DFT results

B2 CsCl by PBEsol (remark: without LO-TO splitting) → maximum zone-center phonon frequency (no LO-TO splitting) 93 1/cm [observed: CsCl (Pm-3m): highest zone-centre phonon = 101 cm⁻¹ (film, far-infrared transmission)]
wurtzite GaN by MS2 (remark: without LO-TO splitting) → maximum zone-center phonon frequency (no LO-TO splitting) 684 1/cm [observed: highest zone-centre phonon = 692 cm⁻¹ (300 K, inelastic x-ray scattering)]
zinc-blende InAs in F-43m by revTPSS (remark: without LO-TO splitting) → maximum zone-center phonon frequency (no LO-TO splitting) 204 1/cm [observed: highest zone-centre phonon = 214.8 cm⁻¹]
rock-salt CaS in Fm-3m by HSE06 (remark: without LO-TO splitting) → maximum zone-center phonon frequency (no LO-TO splitting) 225 1/cm [observed: highest zone-centre phonon = 229 cm⁻¹ (single crystal, infrared reflection)]
cubic BN by HSE06 (remark: without LO-TO splitting) → maximum zone-center phonon frequency (no LO-TO splitting) 1082 1/cm [observed: highest zone-centre phonon = 1055 cm⁻¹ (zinc blende, UV Raman)]
rock-salt NaBr by SCAN (remark: without LO-TO splitting) → maximum zone-center phonon frequency (no LO-TO splitting) 146 1/cm [observed: NaBr (Fm-3m): highest zone-centre phonon = 135 cm⁻¹ (film, far-infrared transmission)]
ZrS$_3$ in P2$_1$/m, No. 11 by vdW-DF2 (remark: without LO-TO splitting) → maximum zone-center phonon frequency (no LO-TO splitting) 480 1/cm [observed: highest zone-centre phonon = 530 cm⁻¹ (ZrSe3 type, Ag mode, S-S pair stretch, Raman)]
NaCl-type SrO by rev-vdW-DF2 (remark: without LO-TO splitting) → maximum zone-center phonon frequency (no LO-TO splitting) 211 1/cm [observed: highest zone-centre phonon = 224.2 cm⁻¹ (TO mode)]
strontium hexaferrite (SrFe$_{12}$O$_{19}$) by PBEsol (remark: without LO-TO splitting) → maximum zone-center phonon frequency (no LO-TO splitting) 694 1/cm [observed: SrFe12O19 (hexagonal M-type hexaferrite, P63/mmc): highest zone-centre phonon = 734 cm⁻¹ (film, 300 K, Raman)]
tetragonal BiOCl in P4/nmm by r2SCAN+D3 (remark: without LO-TO splitting) → maximum zone-center phonon frequency (no LO-TO splitting) 488 1/cm
rock-salt NbC in Fm-3m by BEEF-vdW (remark: without LO-TO splitting) → maximum zone-center phonon frequency (no LO-TO splitting) 514 1/cm [observed: zone-centre TO phonon = 17 THz (zone-centre optical mode, TO and LO not distinguished)]
Ca(OH)2 in P-3m1 by r2SCAN0 (remark: without LO-TO splitting) → maximum zone-center phonon frequency (no LO-TO splitting) 3925 1/cm [observed: highest zone-centre phonon = 3645 cm⁻¹ (brucite type, powder, infrared spectroscopy)]
rock-salt RbCl in Fm$\bar{3}$m, No. 225 by vdW-DF3-opt2 (remark: without LO-TO splitting) → maximum zone-center phonon frequency (no LO-TO splitting) 125 1/cm [observed: RbCl (Fm-3m): highest zone-centre phonon = 118 cm⁻¹ (film, far-infrared transmission)]
CsCl-type CsBr in Pm$\bar{3}$m, No. 221 by r2SCAN0 (remark: without LO-TO splitting) → maximum zone-center phonon frequency (no LO-TO splitting) 70 1/cm [observed: highest zone-centre phonon = 76.39 cm⁻¹ (measured phonon dispersion)]
SbSeI in Pnma by r2SCAN-L (remark: without LO-TO splitting) → maximum zone-center phonon frequency (no LO-TO splitting) 215 1/cm [observed: SbSeI (Pnma): highest zone-centre phonon = 206 cm⁻¹ (film, Raman scattering)]
211 MAX phase Nb$_2$AlC by HSE06 (remark: without LO-TO splitting) → maximum zone-center phonon frequency (no LO-TO splitting) 665 1/cm
CaWO$_4$ in I4$_1$/a, No. 88 by AM05 (remark: without LO-TO splitting) → maximum zone-center phonon frequency (no LO-TO splitting) 911 1/cm [observed: highest zone-centre phonon = 912 cm⁻¹ (scheelite, quoted from earlier observation)]
HgTe in F-43m by rVV10 (remark: without LO-TO splitting) → maximum zone-center phonon frequency (no LO-TO splitting) 100 1/cm [observed: HgTe (zinc blende, F-43m): highest zone-centre phonon = 116 cm⁻¹ (film, 1.5 K, resonant Raman scattering)]
Cr$_2$O$_3$ in R$\bar{3}$c, No. 167 by PBE+U (remark: without LO-TO splitting) → maximum zone-center phonon frequency (no LO-TO splitting) 637 1/cm
rhombohedral Bi$_2$Te$_3$ by r2SCAN+rVV10, harmonic (remark: without LO-TO splitting) → maximum zone-center phonon frequency (no LO-TO splitting) 146 1/cm [observed: highest zone-centre phonon = 134 cm⁻¹ (single crystal, 298 K, A1g Raman mode, bulk, Raman spectroscopy)]
CdCl2 in R-3m by PET-MAD, harmonic, on a structure that the potential relaxed and DFT didn't (remark: without LO-TO splitting) → maximum zone-center phonon frequency (no LO-TO splitting) 224 1/cm
KNb3O8 in Cmcm by PET-OMat, harmonic, on a structure that the potential relaxed and DFT didn't (remark: without LO-TO splitting) → maximum zone-center phonon frequency (no LO-TO splitting) 950 1/cm
Sc$_3$CrO$_6$ in R$\bar{3}$, No. 148 by revPBE (remark: without LO-TO splitting) → maximum zone-center phonon frequency (no LO-TO splitting) 647 1/cm
β-K$_2$CrO$_4$ by vdW-DF-cx (remark: without LO-TO splitting) → maximum zone-center phonon frequency (no LO-TO splitting) 953 1/cm